DFT results

With GGA-PBE, we obtain for α-chromium (remark: doubtful) an a-axis length of 2.848 Å, a density of 7.471 g/cm³, an average distance from each atom to its closest neighbor of 2.467 Å and a mean bond length at the Cr site for 8-fold coordination of 2.467 Å. In the lab, it shows a = 2.885 Å (bcc, 293 K) and a density of 7.19 g/cm³ (bcc, 293 K).
Calculations on Y₂ScIn₃AlGaN₈ (Cm, monoclinic) with GGA-PBEsol yield a calculated bandgap energy of 1.26 eV.
Calculations on NbVO₅(010) (Cm, monoclinic) (3.7 Å slab) with r²SCAN yield an average distance from each atom to its closest neighbor of 1.736 Å, an extent of the slab's atomic coordinates along the surface normal of 2.761 Å and a minimum interatomic distance of 1.601 Å.
With r²SCAN, we obtain for an antimony dopant on a tin site in a sheet of HfSnMoS₆ (sublattice concentration 1/4) (remark: doubtful: the moment doesn't fit the electron count, so bands are partly filled on this k-mesh) a total spin magnetic moment of the cell of 2.233 μB and a maximum local spin moment of 1.533 μB.
Calculations on a (11-20) slab of Ni₂Ge (dinickel germanide) (P6₃/mmc, hexagonal) (4.0 Å slab) with GGA-PBEsol yield a workfunction of 4.85 eV.
With MACE-MPA-0 (machine-learned potential), we obtain for ScGaBi₂O₆ (R3, rhombohedral) a cell volume per atom of 13.5 Å3/atom.
Calculations on L12 Fe₃Pt with LDA (VWN) (remark: doubtful) yield a mean carrier speed at the Fermi energy of 2.765 10⁵ m/s.
Calculations on a zinc dopant on an aluminum site in MoAlSi (P3₂12, trigonal) (sublattice concentration 1/9) with LDA yield a near-Fermi-level density of states (DOS, window half-width ≈ 0.4 eV) of 0.425 states/eV per atom.
Calculations on In₃GaTe₂Se₂(100) (C2, monoclinic) (4.1 Å slab) with r²SCAN yield a specific surface energy of 0.18 J m-2.
Calculations on the neutral boron vacancy in cristobalite-type boron arsenate (I-4, tetragonal) (supercell of 30 atoms) with PBEsol+D3(BJ) yield a calculated E_LUMO − E_HOMO of 1.280 eV.
With GGA-PBEsol, we obtain for an oxygen dopant on a nitrogen site in ZrMoN₂ (P-6m2, hexagonal) (sublattice concentration 1/18) a near-Fermi-level density of states (DOS, window half-width ≈ 0.4 eV) of 0.521 states/eV per atom.
Calculations on Ge₇C(010) (Cm, monoclinic) (3.8 Å slab) with GGA-PBEsol yield a specific surface energy of 0.72 J m-2.
Calculations on InGaS₃ (R3c, rhombohedral) with HSE06@PBE yield a calculated minimum direct energy gap of 1.437 eV. Experimentally, InGaS3 (P61) has a band gap of 2.73 eV (imaging spectroscopic ellipsometry).
With EAM (force field), we obtain for Ni2Al5 (R-3m) (remark: without LO-TO splitting) a highest Γ-point phonon frequency of 350 cm⁻¹.
With LDA, we obtain for a neutral boron-on-aluminum antisite defect (site 2 of 3) in Al₃B₅N₈ (Cm, monoclinic) (32-atom supercell, referenced to the pure elements) (remark: doubtful: it includes the strain energy of another functional's geometry) a formation enthalpy of 0.07 eV.
Calculations on a lithium dopant on a magnesium site (site 2 of 2) in Mg₄ZnO₅ (C2/m, monoclinic) (8.33% Li substitution) with GGA-PBEsol yield an a-axis length of 9.890 Å, a unit-cell edge length b of 2.978 Å, a unit-cell parameter c of 7.308 Å, an average bond length at the dopant site (6 nearest neighbors) of 2.155 Å and a volume change per atom of -0.678 %.
With SCAN, we obtain for the neutral oxygen interstitial in alpha-tungsten carbide (supercell of 36 atoms) (remark: doubtful: the average over energy may be far from the value at the Fermi level itself, and can even change the other way) a near-Fermi-level density of states (DOS, window half-width ≈ 0.4 eV) of 0.154 states/eV per atom.
With WC, we obtain for GaAlSb₂(010) (Cm, monoclinic) (5.5 Å slab) a workfunction of 4.42 eV.
With r2SCAN+D3(BJ)-ATM, we obtain for Ti₂CN(11-20) (R-3m, rhombohedral) (9.0 Å slab) a near-Fermi-level density of states (DOS, window half-width ≈ 0.2 eV) of 0.450 states/eV per atom.
Calculations on vysotskite (palladium sulfide) (P4₂/m, tetragonal) with GGA-PBE yield a calculated E_LUMO − E_HOMO of 0.000 eV.
With LAK, we obtain for NbWAl₆ (Cmmm, orthorhombic) a near-Fermi-level density of states (DOS, window half-width ≈ 0.4 eV) of 0.301 states/eV per atom.
With PET-OMat-S (machine-learned potential), we obtain for TiAlN₂(11-20) (P3m1, trigonal) (6.3 Å slab) a specific surface energy of 1.62 J m-2.
With GGA-PBEsol, we obtain for PdCrSb₂ (P-3m1, trigonal) a lowest zone-centre optic mode frequency (negative when imaginary) of 123.8 cm⁻¹.
Calculations on a (101) slab of Zr₂Si (dizirconium silicide) (I4/mcm, tetragonal) (4.1 Å slab) with GGA-PBEsol yield a workfunction of 3.52 eV.